DFT results

Formula & Symmetry & Case & Functional & Remark & Result & experimental value \\
\hline
TaNbV3Al & No. 160 & - & BEEF-vdW & - & atomic volume 15.3 A^3/atom & - \\
NaHBrI & No. 6 & - & r2SCAN & - & calculated band gap E_g 4.03 eV & - \\
LiY2AuO2Te2 & No. 115 & - & PBEsol & doubtful & hole effective mass (harmonic mean over directions) 0.360 mₑ & - \\
magnesium sulphate & No. 82 & -0.5% uniaxial strain along [001] & HSE06 & - & average Poisson strain 0.240 % & - \\
FeMn3B2 & No. 42 & +2% biaxial strain in the (001) plane, other dimensions held & PET-OMat-S (machine-learned potential) & - & energy difference ΔE with respect to the unstrained lattice 9.661 meV per atom; ⟨σ_∥⟩ (tension positive) 8.362 GPa & - \\
NbPd3Zn2 & No. 123 & - & LDA & doubtful: it includes the strain energy of another functional's geometry & enthalpy of formation -0.57 eV per atom & - \\
YIr2GeP & No. 107 & - & AM05 & - & calculated band gap E_g 0.00 eV & - \\
Sr3Sc2Li2O5Se2 & I4/mmm & - & PBEsol & - & hole effective mass (harmonic mean over directions) 0.769 mₑ; VRH shear modulus G 48.47 GPa; Hill Young's modulus E_H 120.5 GPa; C11 163.1 GPa; C12 79.30 GPa & - \\
CuCdAlSe3 & Cm & - & PBEsol & - & atomic volume 23.4 A^3/atom & - \\
ordered Cd0.5Hg0.5Se & No. 123 & - & PBEsol & - & lowest optical-branch frequency at the BZ center (negative for an imaginary mode) 39.85 cm^-1 & - \\
Ti4MoCu3 & No. 123 & - & HSE06 & - & net magnetic moment μ 0.39 μ_B/atom & - \\
SiN2 & Pa-3 & +1% uniaxial strain along [111] & r²SCAN+D3(BJ) & - & lowest optical-branch frequency at the BZ center (negative for an imaginary mode) 418.7 cm^-1; average high-frequency dielectric constant 5.203; directionally averaged long-wavelength refractive index 2.281; double refraction (n_e − n_o) 0.014 & - \\
orthorhombic ruthenium diboride & - & - & PBEsol & - & atomic volume 8.8 A^3/atom & volume = 8.97 Å³/atom (diffraction) \\
ordered Mg0.8Zn0.2S & No. 160 & - & r2SCAN & - & effective mass of electrons 0.27 mₑ & - \\
Sn2STeSe2 & No. 8 & - & r²SCAN+D3(BJ) & - & effective mass of electrons 0.49 mₑ & - \\
Cu2ZrS3 & No. 12 & - & r2SCAN & - & enthalpy of formation -1.05 eV per atom & - \\